Computed values

Formula, Space group, Case, Functional, Remark, Bulk resistivity at room temperature [uOhm cm], measured
RuIr intermetallic, No. 123, -, DFT (r2SCAN), -, 6.6, -
face-centered cubic Li, -, -, DFT (r2SCAN), -, 8.8, "Li (Im-3m): resistivity = 9.32 μΩ cm (295 K, ideal, residual resistivity subtracted)"
rock-salt TiC, Fm-3m, -, DFT (PBEsol), -, 12.4, "resistivity = 52 μΩ cm (NaCl type, 298 K)"
hexagonal MoP, -, +1.5% biaxial strain in the (10-10) plane, DFT (PBEsol), -, 11.2, -
alpha-Ti, No. 194, -2.4% biaxial strain in the (0001) plane, DFT (r2SCAN), -, 42.9, "unstrained Ti (α hcp, P63/mmc): resistivity = 42 μΩ cm"
rock-salt ScS, No. 225, -, DFT (r2SCAN), -, 34.1, resistivity = 20 μΩ cm (300 K)
cubic ZrB, -, -, DFT (r2SCAN), -, 11.1, resistivity = 30 μΩ cm (fcc)
B11 TiAu, No. 129, -, DFT (PBEsol), -, 15.5, -
zirconium niobium nitride ZrNbN2, No. 187, -, DFT (r2SCAN), -, 33.9, -
rock-salt ZrN, Fm-3m, at 16 GPa, DFT (PBEsol), doubtful, 9.0, ZrN (Fm-3m) at ambient pressure: resistivity = 20 μΩ cm (ceramic)
δ-HfN, -, at 1.5 GPa, DFT (r2SCAN), -, 15.4, "HfN (cubic, Fm-3m) at ambient pressure: resistivity = 33 μΩ cm (298 K)"
Cu, -, at 3 GPa, DFT (PBEsol), -, 1.6, "Cu (fcc, Fm-3m) at ambient pressure: resistivity = 1.7 μΩ cm (bulk)"
RuIrCuPt intermetallic, No. 99, -, DFT (PBEsol), -, 7.4, -
ZrLi, Pm-3m, -, DFT (PBEsol), -, 34.4, -
fluorite-type NiSi2, -, +3% shear strain between [001] and [110], DFT (PBEsol), -, 11.4, unstrained NiSi2 (Fm-3m): resistivity = 50 μΩ cm (approximate)
D022 TiAl3, No. 139, -, DFT (PBEsol), -, 9.9, "TiAl3 (I4/mmm): resistivity = 20 μΩ cm (film, approximate value)"